Simulation summary

DFT (PBEsol) run on Ag2Cu (P6_3/mmc) finished: volume = 15.0 Å³/atom
HSE06+D3(BJ) run on HfTi2S5Se (P3m1) finished: volume = 19.4 Å³/atom
PET-MAD-S 1.6 (machine-learned potential) run on YSn2N3 (I4/mmm) finished: volume = 14.0 Å³/atom
DFT (LDA) run on K2CaCdBiSb (I212121) finished: volume = 32.8 Å³/atom
r2SCAN+D3(BJ) run on VTaCSe2 (P3m1) finished: volume = 16.0 Å³/atom
DFT (LDA) run on ordered Ge0.5Si2.5C (P3m1) finished: volume = 14.4 Å³/atom
hybrid DFT (HSE06) run on baddeleyite titanium(IV) oxide finished: volume = 9.6 Å³/atom [measured: volume = 8.68 Å³/atom (diffraction)]
DFT (PBEsol) run on NaZn2AlTe4 (I-42m) finished: volume = 30.7 Å³/atom
SevenNet-l3i5 (machine-learned potential) run on CoBi2O6 (P-31m), under uniaxial strain of +1.6% in the [0001] direction finished: volume = 13.5 Å³/atom
MACE-MPA-0 (machine-learned potential) run on Zn6S3Se2Te (P3m1) finished: volume = 22.9 Å³/atom
DFT (r2SCAN) run on Ti4PtLi (P4/mmm) finished: volume = 16.7 Å³/atom
DFT (r2SCAN) run on Ca4AsS2Cl (I4/mmm) finished: volume = 24.4 Å³/atom
hybrid DFT (HSE06) run on AgBTe2 (I-42d) finished: volume = 24.1 Å³/atom
PET-OMat-S (machine-learned potential) run on Pd2CuIn (I4/mmm) finished: volume = 15.7 Å³/atom
SCAN+rVV10 run on IrN2 (Pnnm) finished: volume = 9.0 Å³/atom
DFT (r2SCAN) run on Hf3PbO8 (I-42m) finished: volume = 11.6 Å³/atom
DFT (LDA) run on MgBi2Te4 (R-3m) finished: volume = 31.0 Å³/atom
r2SCAN+D3(BJ) run on BiSb3Se4Te2 (Pm) finished: volume = 29.5 Å³/atom
rMS-RPBEl run on SrAg2Y (Fm-3m) finished: volume = 26.8 Å³/atom
vdW-DF3-opt2 run on B4NP3 (P3m1) finished: volume = 10.3 Å³/atom
r2SCAN+D3(BJ) run on HfTi4S4Se6 (P3m1), under uniaxial strain of -3.6% in the [1-100] direction finished: volume = 20.9 Å³/atom
DFT (LDA) run on TaRh (P4/nmm) finished: volume = 15.4 Å³/atom
DFT (PBEsol) run on ordered AlAs0.25Sb0.75 (Pmm2) finished: volume = 27.5 Å³/atom
HSEsol run on LaScPt2Zn (I-4m2), biaxially strained by +1.5% in the (001) plane finished: volume = 20.6 Å³/atom